Computed values

crystal & symmetry & case & method & result & expt. \\
\hline
Fe7 O8 & P-1, No. 2 & - & r²SCAN+U & stabilisation energy of the lowest-energy order found (collinear or non-collinear) with respect to the candidate's own magnetic order 1.5 meV per magnetic atom; noncollinear stabilization energy with the crystal structure held fixed 0.0 meV per magnetic atom; stabilisation energy of non-collinear magnetic order with respect to the lowest-energy collinear order 0.0 meV per magnetic atom; energy gain of noncoplanar order over the lowest coplanar or collinear state 0.0 meV per magnetic atom; ΔE = E(FM) − E(lowest order, noncollinear included) 43 meV per magnetic atom; magnetization allowing for noncollinear spins 0.00 T & - \\
Ag6 K1 La1 O12 Sb1 Sc3 & P312, No. 149 & - & r²SCAN & enthalpy of formation -2.0 eV/atom & - \\
InSb & Pa-3 & - & r²SCAN+rVV10 & enthalpy of formation -0.1 eV/atom & InSb (F-43m): formation enthalpy = -31 kJ/mol (298 K, thermochemical tables) \\
B2 O2 S1 & I4_1, No. 80 & - & HSE06 & computed electronic band gap 5.9 eV & - \\
(105) Cr1 Gd1 Ni1 Si4 Sm1 surface & Pmmn, No. 59 & - & r²SCAN & specific surface energy 1.4 J m⁻² & - \\
RbCdInBi2 & P2/m & - & r²SCAN+rVV10 & net magnetic moment μ 0.0 μ_B/atom & - \\
Al1 O4 P1 & Fmmm, No. 69 & - & DD-RSH-CAM & computed electronic band gap 7.8 eV & Al1 O4 P1 (phase not stated): optical gap = 8.1 eV \\
CeNi2 & Fd-3m & (331) surface, no spin & r²SCAN & specific surface energy 1.4 J m⁻² & - \\
Bi2 Ga4 Sb2 Sr1 & P-3m1, No. 164 & - & r²SCAN+rVV10 & volume 30 Å^3/atom & - \\
Ba2 Hf1 Nb1 Te6 & P-1, No. 2 & - & r²SCAN & volume 35 Å^3/atom & - \\
Ag4 P3 & P1, No. 1 & - & r²SCAN+rVV10 & theoretical density 6.88 g cm⁻³; energy relative to competing phases 34 meV per atom; E_coh per atom 3.32 eV/atom; DOS at the Fermi level 0.11 per eV per atom & - \\
Ba1 O1 Zn1 & I4/mmm, No. 139 & - & r²SCAN & theoretical density 5.29 g cm⁻³; energy relative to competing phases 325 meV per atom; E_coh per atom 3.66 eV/atom; DOS at the Fermi level 0.26 per eV per atom & - \\